Simulation summary

* Fe7Ni [C2/m]: EAM (force field) (remark: without LO-TO splitting) ω_max(Γ) 374 cm⁻¹
* AsSbSe2Te, ultrathin sheet: PET-OMat-S+D3(BJ) (machine-learned potential) (remark: without LO-TO splitting) ω_max(Γ) 212 cm⁻¹
* ordered In0.5Ga0.5Se [R3m], biaxially strained by -1% in the (0001) plane: PBE+D3(BJ) (remark: without LO-TO splitting) ω_max(Γ) 272 cm⁻¹
* ordered Ba0.5Sr0.5F2 [P4/mmm], (100) in-plane biaxial strain of +2%, no out-of-plane cell relaxation: DFT (PBE) (remark: without LO-TO splitting) ω_max(Γ) 309 cm⁻¹
* B2 CoFe [Pm-3m], biaxially strained by -1% in the (001) plane: MEAM (force field) (remark: without LO-TO splitting) ω_max(Γ) 292 cm⁻¹
* wurtzite gallium phosphide [P63mc]: DFT (PBEsol) (remark: without LO-TO splitting) ω_max(Γ) 366 cm⁻¹; vs lab value: GaP (zincblende, F-43m): highest zone-centre phonon 365 cm⁻¹ (quoted experimental phonon frequency)
* ordered Ge0.75Si0.25 [P3m1]: GFN1-xTB (tight binding) (remark: without LO-TO splitting) ω_max(Γ) 324 cm⁻¹
* Pb2BiTaO6 [I4/m]: MACE-MPA-0 (machine-learned potential) (remark: without LO-TO splitting) ω_max(Γ) 731 cm⁻¹
* Zn6SeSTe4 [P3]: SevenNet-l3i5 (machine-learned potential) (remark: without LO-TO splitting) ω_max(Γ) 277 cm⁻¹
* BaPbZr2O6 [Fm-3m]: DFT (PBEsol) (remark: without LO-TO splitting) ω_max(Γ) 816 cm⁻¹
* ScInGa2S6 [P-3m1]: SevenNet-l3i5 (machine-learned potential) (remark: without LO-TO splitting) ω_max(Γ) 346 cm⁻¹
* BaSrZr2O6 [I-42m]: DFT (PBEsol) (remark: without LO-TO splitting) ω_max(Γ) 786 cm⁻¹
* ordered Cs0.2K0.8 [C2/m]: DFT-LDA (remark: without LO-TO splitting) ω_max(Γ) 76 cm⁻¹
* CdZn3S3Se [P3m1]: Stillinger-Weber (force field) (remark: without LO-TO splitting) ω_max(Γ) 453 cm⁻¹
* WMoSe2Te2 [P3m1], -1.6% axial strain in the [1-100] direction: MACE-MPA-0+D3(BJ) (machine-learned potential) (remark: without LO-TO splitting) ω_max(Γ) 311 cm⁻¹
* C15 MgZn2: DFT (PBEsol) (remark: without LO-TO splitting) ω_max(Γ) 279 cm⁻¹